Simulation summary

Crystal, Space group, System, lab value, Functional, Remark, Result
orthorhombic ScAlNb2O8, No. 21, +3.6% isotropic strain within the (010) plane, -, HSE06 hybrid DFT, -, calculated E_gap 3.16 eV
rhombohedral Cu2TiSnO6, No. 146, -, -, DFT (PBEsol), -, calculated E_gap 0.00 eV
tetragonal KLiSnN2, No. 115, +1% isotropic strain within the (100) plane, -, DFT (PBEsol), -, c-axis length 6.280 Å; ρ 3.709 g/cm³; average nearest-neighbour interatomic distance 2.246 Å; d_min(Li–first shell) 2.101 Å; longest center-to-vertex distance in the Li coordination polyhedron 2.117 Å; strain perpendicular to the (100) plane -0.454 %
trigonal MnI2 (manganese(II) iodide), No. 164, -, -, LDA+U, not the ground state, net magnetization 1.67 μB/atom
orthorhombic LiCu2VO3, No. 58, -, -, PBE+U, -, maximum local spin moment 1.760 μB
tetragonal Ca2SnGeF8, No. 99, -, -, PET-MAD-S 1.6 (machine-learned potential), doubtful: it includes the strain energy of another functional's geometry, ΔHf -3.19 eV atom⁻¹
rock-salt TiC, Fm-3m, -, "Poisson's ratio 0.188 (298 K), longitudinal speed of sound 10.03 km/s (298 K), transverse speed of sound 6.1 km/s (ceramic, 96% dense, pulse-echo ultrasonic), Debye temperature 940 K (from elastic constants)", DFT (PBE), -, Voigt-Reuss-Hill Poisson ratio ν_VRH 0.210; longitudinal acoustic velocity (polycrystalline average) 10.01 km/s; aggregate shear-wave velocity VS 6.063 km/s; Debye temperature derived from elastic moduli 921.0 K; Fermi velocity averaged over the Fermi surface 5.677 10⁵ m/s
tetragonal Ru2PtNi, No. 123, -, -, DFT (PBE), -, DOS within ~0.2 eV of EF 1.652 states/eV per atom; Fermi velocity averaged over the Fermi surface 3.063 10⁵ m/s
Mg3ZnS4, Cm, -, -, DFT (PBE), -, lowest q = 0 optical phonon frequency ν_opt (minus sign if imaginary) 79.00 cm^-1; ε∞ (isotropic average) 4.438; long-wavelength index of refraction (isotropic average) 2.107
Cs2Pb2Br3I3, Pmmm, at 2 GPa, "Cs2Pb2Br3I3 (alloy, Pnma): band gap 2.17 eV (film, 295 K, optical absorption)", HSE06@PBE, -, calculated minimum direct band gap 1.220 eV
GaInN2, P4/mmm, on the lattice of ScInN2, -, PET-OMat-S (machine-learned potential), -, K0 130 GPa
orthorhombic LiYZnP2, No. 47, -, -, LAK, -, DOS within ~0.2 eV of EF 0.186 states/eV per atom
SrMnNiF7, C2, -, -, PBE+U, -, volume per atom 12.9 Å3/atom
CuMnSb, I-4m2, +1% uniaxial strain along [110], -, DFT (PBEsol), -, volume per atom 17.9 Å3/atom
orthorhombic KLaZr2O6, No. 51, +0.75% isotropic strain within the (001) plane, -, DFT (PBE), -, energy difference ΔE with respect to the unstrained lattice 1.156 meV atom⁻¹; avg. in-plane stress (+ = tension) 1.993 GPa
orthorhombic FeCoPtNi, No. 47, pressure: 6 GPa, -, DFT (PBE), -, DOS within ~0.2 eV of EF 0.664 states/eV per atom; spin polarisation of the electronic states near the Fermi level -48.37 %; maximum local spin moment 2.856 μB
trigonal NbSnS4, No. 156, -, -, PBE+D3(BJ), -, ΔHf -0.78 eV atom⁻¹
rhombohedral ZrTi2MoN4, No. 160, pressure: 4.5 GPa, -, revPBE, -, DOS within ~0.2 eV of EF 0.454 states/eV per atom
cubic K3W4O12, No. 229, -, -, DFT (PBEsol), -, volume per atom 12.4 Å3/atom
4H-silicon carbide, -, -, SiC (R3m): volume 10.33 Å³/atom (diffraction), vdW-DF, -, volume per atom 10.8 Å3/atom
rhombohedral PI3 (phosphorus triiodide), No. 148, pressure: 4 GPa, -, GLLB-SC, -, directionally averaged hole effective mass (harmonic mean) 0.738 m_0
InSbSeTe2, -, sheet, -, DFT (PBE), -, lattice constant a 4.225 Å; average nearest-neighbour interatomic distance 2.949 Å; thickness d from the bottommost to the topmost atom 6.829 Å
monoclinic MgGeO3 (magnesium metagermanate), No. 8, "ε_[100] = +1%, uniaxial", "unstrained MgGeO3 (C2/c): volume 10.88 Å³/atom (293 K, diffraction)", rigid-ion Morse (force field), -, volume per atom 10.9 Å3/atom
rutile germanium dioxide, No. 136, +0.5% isotropic strain within the (001) plane, "unstrained GeO2 (rutile, P42/mnm): band gap 4.6 eV (single crystal, spectroscopic ellipsometry)", PBEsol+D3(BJ), -, calculated minimum direct band gap 1.528 eV
hexagonal Hf5CuSn3, No. 193, -, -, r2SCAN meta-GGA, -, DOS within ~0.4 eV of EF 0.675 states/eV per atom
zincblende magnesium oxide, -, -, MgO (Fm-3m): band gap 7.8 eV (direct), GW (G0W0 from PBEsol), -, calculated minimum direct band gap 5.791 eV
tetragonal Ni2AuSn, No. 131, -, -, DFT-LDA, -, calculated E_gap 0.00 eV
hexagonal MoSeTe, No. 187, -, -, PBE+D3(BJ), -, lattice constant a 3.384 Å; c-axis length 13.21 Å; ρ 7.672 g/cm³; average nearest-neighbour interatomic distance 2.625 Å; d_min(Se–first shell) 2.551 Å; longest center-to-vertex distance in the Se coordination polyhedron 2.551 Å
cubic Li2AuGa, No. 216, pressure: 10 GPa, -, MS2, -, DOS within ~0.2 eV of EF 0.265 states/eV per atom; Fermi velocity averaged over the Fermi surface 11.16 10⁵ m/s
hexagonal pentatantalum trisilicide, -, +1% isotropic strain within the (0001) plane, -, DFT (PBE), -, DOS within ~0.4 eV of EF 0.650 states/eV per atom; energy difference ΔE with respect to the unstrained lattice 4.579 meV atom⁻¹; avg. in-plane stress (+ = tension) 4.458 GPa
orthorhombic ordered Mg0.5Zn0.5O, No. 26, applied [001]–[100] shear of +4.5%, -, vdW-DF, -, energy difference ΔE with respect to the unstrained lattice 3.601 meV atom⁻¹; shearing stress (τ) 2.019 GPa
monoclinic CoNiGeSi, No. 4, "ε_[010] = +2%, uniaxial", -, DFT (PBEsol), -, DOS within ~0.2 eV of EF 0.459 states/eV per atom; energy difference ΔE with respect to the unstrained lattice 2.693 meV atom⁻¹; σ_uniaxial (tensile > 0) 3.503 GPa